Compound, Space group, Case, Method, Remark, Result, expt.
PbMnWO6, P312, spins parallel, PBEsol, -, net magnetic moment 0.3 μB/atom, -
NbSn2, Fddd, on the lattice of WSn2, r²SCAN, -, density of states within about 0.4 eV of the Fermi level 0.471 states/eV per atom; shear modulus (Hill average) 61.79 GPa; Young's modulus (Hill average) 162.3 GPa; Poisson's ratio (Hill average) 0.314; longitudinal speed of sound in a polycrystal 5.099 km/s; transverse speed of sound in a polycrystal 2.657 km/s, -
Ba2Cu2Cd2Te5, P1, at 0.5 GPa, HSE06, -, calculated smallest direct gap 1.770 eV; hole mass (harmonic mean over directions) 0.372 m_e, -
orthorhombic AgLa2Ni2, No. 65, -, MACE-MPA-0 (machine-learned potential), -, shear modulus (Hill average) 19.07 GPa; Young's modulus (Hill average) 51.17 GPa; Poisson's ratio (Hill average) 0.342; longitudinal speed of sound in a polycrystal 3.261 km/s; transverse speed of sound in a polycrystal 1.599 km/s; elastic Debye temperature 189.7 K, -
B2 InY, No. 221, -, PBEsol, -, volume 25 Å³/atom, volume = 27.65 Å³/atom (diffraction)
monoclinic C6FI2N3O6, No. 5, -, B1WC, -, calculated smallest direct gap 3.247 eV, -
SnZnSe2, -, sheet, PBEsol+D3(BJ), doubtful, electron affinity 3.9 eV, -
triclinic CN3Nb4Ru4, No. 2, -, r²SCAN, -, calculated band gap 0.0 eV, -
Fe5Co2Ni, P4/mmm, -, PBEsol, -, density 8.577 g/cm³; mean distance to the nearest neighbour 2.425 Å; lattice constant a 5.610 Å; lattice constant c 5.607 Å, -
orthorhombic C2FeSc, No. 38, under biaxial strain of +1.6% in the (001) plane, LDA, -, net magnetic moment 0.2 μB/atom, -
monoclinic ordered ZrIrSi0.75Ge0.25, No. 6, -4.5% strain applied along the [100] axis, r2SCAN+SOC, -, density of states within about 0.4 eV of the Fermi level 0.521 states/eV per atom, -
CSe2, Cmce, at 0.5 GPa, HSE06+D3, -, calculated band gap 2.9 eV, -
hexagonal close-packed magnesium, -, under biaxial strain of +3% in the (0001) plane, PBEsol, -, density of states within about 0.2 eV of the Fermi level 0.402 states/eV per atom; mean Fermi velocity 10.06 10⁵ m/s, -
rhombohedral CSc5, No. 166, shear strain of +3% between the [11-20] and [1-100] directions, MACE-MPA-0 (machine-learned potential), -, energy relative to the unstrained cell 2.796 meV/atom; shear stress 1.404 GPa, -
tetragonal Cd2InLaSi, No. 107, cell parameters taken from Mg2LaInSi, SCAN, -, density of states within about 0.2 eV of the Fermi level 0.548 states/eV per atom, -
tetragonal Ag5Al4, No. 139, -, EAM (force field), -, shear modulus (Hill average) 29.62 GPa; Young's modulus (Hill average) 81.35 GPa; energy relative to the P-1 structure -1.57 meV/atom; Poisson's ratio (Hill average) 0.373; longitudinal speed of sound in a polycrystal 4.531 km/s; transverse speed of sound in a polycrystal 2.037 km/s, -
cubic RhSn, No. 198, -, HSEsol, -, density of states within about 0.2 eV of the Fermi level 0.180 states/eV per atom, -
KHgSe, C2/m, -, PBEsol, -, formation energy -0.7 eV/atom, -
trigonal ordered Mg0.375Hg0.125Zn0.5S, No. 156, -, r²SCAN, -, volume 21 Å³/atom, -
cubic C6Cs2FeLiN6, No. 225, -, MS1, -, volume 19 Å³/atom, volume = 18.46 Å³/atom (diffraction)
tetragonal ordered GaAs0.4Sb0.6, No. 119, +2.4% strain applied along the [110] axis, HSE06, -, mean transverse strain -0.680 %, -
CrV3, P4/nmm, -, SevenNet-l3i5 (machine-learned potential), -, bulk modulus 201 GPa, -
monoclinic Ba2LaO6Ta, No. 14, under biaxial strain of +2.4% in the (010) plane, PBEsol, -, volume 16 Å³/atom, -
trigonal Co2Pd, No. 164, -, LDA, -, density of states within about 0.2 eV of the Fermi level 0.863 states/eV per atom; mean Fermi velocity 3.764 10⁵ m/s; spin polarisation near the Fermi level -58.47 %; largest spin moment on one atom 1.736 μB, -